Computed values

At the rVV10 level, 1T-PtSe2 in P-3m1 shows a volume per atom of 21.8 Å³ per atom. Experiment gives it a volume of 20.18 Å³/atom (diffraction).
At the r2SCAN+rVV10 level, LuCoPO in P4/nmm (-0.75% biaxial strain in the (001) plane) shows a net spin moment of 0.12 μB per atom.